Pd3Ni4 (#166), in the ferromagnetic phase; PBEsol; net spin moment: 0.51 μB per atom
NaCoPd2Si2 (#44); PBE; net spin moment: 0.00 μB per atom
MnFe2CoNi2 (#10), under uniaxial strain of +1.6% in the [010] direction, other dimensions fixed; PBE; net spin moment: 1.97 μB per atom
MnSeO4 (#63), in the ferromagnetic phase; SCAN; net spin moment: 0.83 μB per atom
AgMn3Fe2O8 (#160), at a pressure of 3 GPa; PBEsol; net spin moment: 1.14 μB per atom
lithium niobate-type TiFeO3; BLYP (remark: not the ground state); net spin moment: 0.80 μB per atom
Co3Pt2 (C2/m), on the lattice of Co3Ni2; PBEsol; net spin moment: 0.90 μB per atom
MoCo9 (P-6m2), -0.8% biaxial strain in the (0001) plane; PBEsol; net spin moment: 1.32 μB per atom
W2MoReSe8 (#156), uniaxial strain ∥ [1-100]: +2%; PBE+D3(BJ); net spin moment: 0.04 μB per atom
FeCo2Ni4Au (#25), (100) biaxial strain, ε = +2%; PBE; net spin moment: 1.05 μB per atom
stannite Cu2MnSnS4 (I-42m); PBE; net spin moment: 0.61 μB per atom; vs experiment: saturation moment per atom = 0.5875 μB (in a saturating field, 1.4 K, vibrating-sample magnetometry)
RbCdVF6 (#74); r²SCAN; net spin moment: 0.00 μB per atom
TaVSe5 (#107); PBEsol+U; net spin moment: 0.15 μB per atom
EuCa2Ge3O9 (P-1); PBE+U; net spin moment: 0.47 μB per atom
Fe3Co (#166), uniaxial strain ∥ [11-20]: +0.5%; PBE (remark: doubtful); net spin moment: 1.39 μB per atom; vs experiment: unstrained Fe0.75Co0.25 (alloy, Im-3m): saturation moment per atom = 2.45 μB (magnetization)
L10 CoNi (#123); BLYP; net spin moment: 1.14 μB per atom; vs experiment: CoNi (Fm-3m): saturation moment per atom = 1.2 μB (extrapolated to 0 K and infinite field, magnetic induction)